* Y₂TeO₆ (P2₁2₁2₁): DFT-HSE06 atomic volume 13.1 Å³/atom; vs experimental value: volume = 13.08 Å³/atom (293 K, diffraction)
* Pd₃Au₃Zn₂Al₄(011̄3) surface (P3̄m1): DFT-r2SCAN surface formation energy 1.13 J/m^2
* Heusler Co₂NbAl(211) surface: DFT-r2SCAN workfunction 3.91 eV
* ZnInAsSe₃ (Pmn2₁): DFT-HSE06 calculated direct band gap 0.78 eV, calculated fundamental gap including spin–orbit effects 0.73 eV
* Hf4Ta4GeSi8As3SeS3 (P4mm): r²SCAN, with faces that a learned potential relaxed and DFT didn't E_f (5 nm NP, from slabs relaxed by MLIP, not DFT) -0.672 eV atom⁻¹
* RbKSn₂O₃ (R3̄m): DFT-HSE06 calculated direct band gap 1.59 eV, calculated fundamental gap including spin–orbit effects 1.49 eV
* RbLaSe₂ (R3̄m): r²SCAN+rVV10 shear elastic modulus 21 GPa, modulus of elasticity in tension 54 GPa
* Pt5Te8 (P-3m1): r²SCAN+rVV10 atomic volume 24.9 Å³/atom
* YZrRe2Os2 (C2/m), (100) surface: DFT-r2SCAN surface formation energy 2.54 J/m^2
* Ag₂CuPSe₄(112) surface (I4̄): r²SCAN+rVV10 surface formation energy 0.49 J/m^2
* RbCuZrS₃ (P2₁/m): DFT-HSE06 calculated band gap 1.33 eV; vs experimental value: RbCuZrS3 (Cmcm): band gap = 1.44 eV (diffuse reflectance)
* Na₃Dy₄CuPd₂₄O₃₂ (R3): DFT-r2SCAN atomic volume 11.9 Å³/atom
* SrLaAsS (R3m), neutral S vacancy: r²SCAN+rVV10 change in net magnetic moment per vacancy 1.01 μ_B
* Zr2CuAu3In2 (P-4m2): DFT-HSE06 atomic volume 18.7 Å³/atom
* BeGeN2 (Pna21): DFT-HSE06 calculated direct band gap 5.03 eV; vs experimental value: BeGeN2 (Pmc21): band gap = 4.9 eV (powder, diffuse reflectance)
* La₂MgZrO₆ (P2₁/c): DFT-r2SCAN E_f -3.62 eV atom⁻¹
* Mg₁₄ZnO₁₅ (I4/m): DFT-r2SCAN atomic volume 9.3 Å³/atom
* thiospinel Co₂MnS₄: DFT-r2SCAN largest atomic magnetic moment 3.90 μ_B, magnetisation μ_0M 0.00 T, E(lowest non-FM order) − E(FM) -66.4 meV per magnetic atom
* MgZn₅BeAl₁₀GeO₂₄ (Cm): DFT-r2SCAN calculated band gap 4.55 eV
* Cu₁₉O₂₀ (P1̄): r²SCAN+U+rVV10 atomic volume 10.4 Å³/atom
* InGaAl2O6 (C2/c): DFT-HSE06 calculated band gap 3.54 eV
* Ca₂Y₂HfSi₃O₁₃ (P1̄): r²SCAN+rVV10 magnetic moment per atom 0.00 μ_B/atom
* Bi₂O₃ (Pbcn): DFT-r2SCAN density ρ 8.77 g cm⁻³, energy above the lowest-energy combination of other phases 7 meV per atom, cohesive energy 3.89 eV atom⁻¹; vs experimental value: Bi2O3 (P21/c): cohesive energy = 1735.6 kJ/mol (298.15 K, enthalpy of atomisation at 298 K); Bi2O3 (monoclinic, P21/c): density = 9200 kg/m³
* LaNi₈P₂₄ (Pm3̄): DFT-r2SCAN K_0 125 GPa